Calculated properties

Q: What does DFT (PBEsol) give for TaCaO<sub>3</sub> (space group No. 221) (-1.5% [110] uniaxial strain)?
A: The volume is 12.6 Å³/atom.

Task: estimate the PBE+D3 result for ZnPbTe<sub>2</sub> (space group No. 115).
Answer: volume 37.0 Å³/atom

Q: What does PET-OMat-S (machine-learned potential) give for kieserite-type H2CoSeO5 (under biaxial strain of -3% in the (001) plane)?
A: The volume is 10.8 Å³/atom.

Q: What does GFN1-xTB (tight binding) give for Mo2S3Se (space group Pmc21) (remark: doubtful: it relaxed to a cell whose proportions differ from the given one's by over 8%)?
A: The volume is 18.4 Å³/atom.

Q: What does DFT (PBEsol) give for Ni<sub>7</sub>Co<sub>2</sub>Fe<sub>3</sub> (space group No. 115) ((001)-plane biaxial strain: +1.2%)?
A: The volume is 10.7 Å³/atom.

Task: estimate the PET-MAD-S 1.6 (machine-learned potential) result for TiSnPb<sub>2</sub>O<sub>6</sub> (space group No. 123) (pressurized to 3 GPa).
Answer: volume 12.7 Å³/atom

Task: estimate the DFT (PBE) result for CoNi4Si10 (space group I4/mmm) (-2% biaxial strain in the (001) plane).
Answer: volume 13.1 Å³/atom

Q: What does PET-OMat-S (machine-learned potential) give for K<sub>2</sub>TeBr<sub>3</sub>I<sub>3</sub> (space group No. 160)?
A: The volume is 42.8 Å³/atom.

Q: What does MACE-MPA-0 (machine-learned potential) give for Mo<sub>2</sub>W<sub>3</sub>HfN<sub>6</sub> (space group No. 164) ((0001)-plane biaxial strain: +1%)?
A: The volume is 10.5 Å³/atom.

Q: What does DFT (PBEsol) give for γ-MoC (space group P-6m2)?
A: The volume is 10.1 Å³/atom.

Task: estimate the MACE-MPA-0 (machine-learned potential) result for Pt<sub>2</sub>Fe<sub>2</sub>HfMg (space group No. 44).
Answer: volume 15.7 Å³/atom

Q: What does DFT (PBEsol) give for AlB3N4 (space group P-43m)?
A: The volume is 7.0 Å³/atom.

Task: estimate the DFT (PBEsol) result for HfOS (space group No. 198).
Answer: volume 15.1 Å³/atom

Q: What does MACE-MPA-0 (machine-learned potential) give for InAu (space group No. 123) (+2% [001] uniaxial strain)?
A: The volume is 21.2 Å³/atom.

Task: estimate the DFT (PBE) result for Fe<sub>3</sub>Nd<sub>2</sub>Si<sub>2</sub> (space group No. 14).
Answer: volume 18.6 Å³/atom

Task: estimate the PET-MAD-S 1.6 (machine-learned potential) result for CuCNS (space group No. 186).
Answer: volume 17.0 Å³/atom
Experiment gives CuCNS (Pbca) a volume of 16.53 Å³/atom (diffraction).

Task: estimate the PET-OMat-S (machine-learned potential) result for MoW<sub>2</sub>O<sub>9</sub> (space group No. 65).
Answer: volume 14.2 Å³/atom

Q: What does PET-OMAD-S (machine-learned potential) give for Re<sub>3</sub>Nb (space group No. 10)?
A: The volume is 15.3 Å³/atom.

Task: estimate the PET-MAD-S 1.6 (machine-learned potential) result for Ti<sub>2</sub>ZrPb<sub>3</sub>O<sub>9</sub> (space group No. 8) ((001)-plane biaxial strain: +0.5%).
Answer: volume 13.5 Å³/atom

Q: What does DFT (PBEsol) give for Y3InC (space group Pm-3m) (-2.4% biaxial strain in the (110) plane)?
A: The volume is 22.2 Å³/atom.

Task: estimate the DFT (PBEsol) result for PdPtSe<sub>2</sub>S<sub>2</sub> (space group No. 14).
Answer: volume 20.9 Å³/atom

Task: estimate the PBE+D3(BJ) result for ScSb<sub>3</sub>Se<sub>3</sub>Te<sub>3</sub> (space group No. 8).
Answer: volume 28.5 Å³/atom

Q: What does DFT (PBEsol) give for Ni<sub>3</sub>Fe (space group No. 65)?
A: The volume is 10.6 Å³/atom.
In the lab, Ni3Fe (Pm-3m) shows a volume of 11.14 Å³/atom (diffraction).

Q: What does PBE+D3(BJ) give for GaAlP2N4 (space group Pmm2)?
A: The volume is 11.0 Å³/atom.